compound; space group; system; method; incompressibility [GPa]; observed
NaCl (sodium chloride); -; -; DFT-PBEsol; 26; bulk modulus = 25.2 GPa (halite)
Y3LuNi4Sb4; P-43m; -; PET-OMAD-S (machine-learned potential); 97; -
LiMg; P-6m2; -; DFT-PBEsol; 26; -
Rb3AgCl4 (rubidium silver chloride); Pm-3m, no. 221; -; DFT-PBEsol; 21; -
TaWMoC2; R3m; -; PET-OMat-S (machine-learned potential); 280; -
ZrTaSi2 (zirconium tantalum silicide); R-3m, no. 166; -; DFT-PBEsol; 143; -
B2 AuMg; -; -; PET-OMAD-S (machine-learned potential); 86; -
BGaNP; P3m1, no. 156; +2.4% biaxial strain in the (0001) plane; DFT-PBEsol; 140; -
HfSiC2; P-4m2; -; PET-MAD-S 1.6 (machine-learned potential); 170; -
W2PdB2; Immm; -; DFT-r2SCAN; 311; -
B2 GaRu; -; -; DFT-PBEsol; 228; -
SnSi3 (tin silicide); P-4m2, no. 115; -; DFT-PBEsol; 76; -
Lu2Si2O7; C2/m; -; PET-OMAD-S (machine-learned potential); 141; -
NiSe (nickel selenide); P63/mmc, no. 194; on the lattice of NiS; DFT-r2SCAN; 236; -
ScGa3N4; Cm; -; DFT-PBEsol; 172; -
YScN2 (yttrium scandium nitride); P-4m2, no. 115; -; DFT-PBEsol; 132; -
half-Heusler AuMgSn; -; -; DFT-PBEsol; 78; -
ScAlN2 (scandium aluminum nitride); R3m, no. 160; +1.6% uniaxial strain along [1-100]; DFT-PBEsol; 162; -
C49 Si2Zr; -; -; PET-OMAD-S (machine-learned potential); 126; -
HfVNb2N4 (hafnium vanadium niobium nitride); P-6m2, no. 187; -; PET-MAD-S 1.6 (machine-learned potential); 260; -
C16 Al2Cu; -; at 3 GPa; PET-OMAD-S (machine-learned potential); 116; Al2Cu (I4/mcm) at ambient pressure: bulk modulus = 113.4 GPa (4.2 K, ultrasonic pulse-echo)
CNVW; R3m, no. 160; -; PET-MAD-S 1.6 (machine-learned potential); 274; -
LaIr2Si2; I4/mmm; -; DFT-PBEsol; 165; -
defect chalcopyrite CdGa2Se4; I-4; -; PET-OMAD-S (machine-learned potential); 36; bulk modulus = 42 GPa (defect chalcopyrite, high-pressure X-ray diffraction)
intermetallic TiAgIr2; P4/mmm, no. 123; -; PET-OMAD-S (machine-learned potential); 242; -
B3P2N; Imm2; -; DFT-PBE; 198; -
GeSi; P-3m1, no. 164; -; DFT-PBEsol; 81; -
ScInN2 (scandium indium nitride); R-3m, no. 166; -1.2% biaxial strain in the (10-10) plane; DFT-PBEsol; 210; -
As3Nb2P; Cm, no. 8; -; DFT-PBEsol; 147; -
2H-S2Sn; -; -1% biaxial strain in the (0001) plane; PBE+D3(BJ); 38; unstrained S2Sn (P-3m1): bulk modulus = 27.9 GPa
intermetallic NbCoCuAl; P4mm, no. 99; -; DFT-PBEsol; 181; -
2H-AsIn; -; -; PET-OMAD-S (machine-learned potential); 52; AsIn (F-43m): bulk modulus = 58.4 GPa